Computed values

compound	space group	method	r2SCAN+SOC band gap [eV]	experimental value
lutetium yttrium oxide Lu7YO12	No. 24	r2SCAN + SOC	3.92	-
Rb4PoS	No. 166	r2SCAN + SOC	1.38	-
barium calcium rhenium nitride Ba3CaRe2N6	No. 164	r2SCAN + SOC	1.75	-
NbHTeSe	No. 160	r2SCAN + SOC	1.19	-
C12H16ClN	No. 4	r2SCAN + SOC	4.73	-
lutetium sulfide Lu2S3	No. 62	r2SCAN + SOC	0.99	Lu2S3 (R-3c): band gap = 3.44 eV (295 K, optical absorption edge)
C10H6Cl4O2P2	No. 4	r2SCAN + SOC	2.95	-
Tl2TiCl6	Fm-3m	r2SCAN + SOC	2.18	-
Sr2CaAlO4F	No. 69	r2SCAN + SOC	5.25	-
thallium magnesium tin sulfide Tl2MgSn2S6	No. 12	r2SCAN + SOC	1.07	-
C16H18Cl2O2Sn	No. 2	r2SCAN + SOC	3.53	-
KLa(SO4)2·H2O	No. 154	r2SCAN + SOC	5.24	-
CdGaCl5	C2/c	r2SCAN + SOC	3.36	-
sodium actinium tungsten oxide NaAcW2O8	No. 82	r2SCAN + SOC	4.81	-
Li2TaN2F	No. 59	r2SCAN + SOC	2.09	-
lithium gallium molybdenum oxide LiGaMo2O8	No. 2	r2SCAN + SOC	3.95	-
calcium niobium fluoride CaNb2F12	No. 5	r2SCAN + SOC	6.16	-
zirconium niobium oxide Zr6Nb2O17	No. 5	r2SCAN + SOC	3.38	-
radium molybdenum oxide RaMoO4	No. 88	r2SCAN + SOC	4.55	-
KTl2BS3	P21/m	r2SCAN + SOC	1.39	-
C16H14	C2/c	r2SCAN + SOC	5.15	-
Ag2TiTe3O12	C2/m	r2SCAN + SOC	1.35	-
barium lanthanum protactinium sulfide Ba2LaPaS6	No. 14	r2SCAN + SOC	2.11	-
BaPbHgO2I2	No. 8	r2SCAN + SOC	2.26	-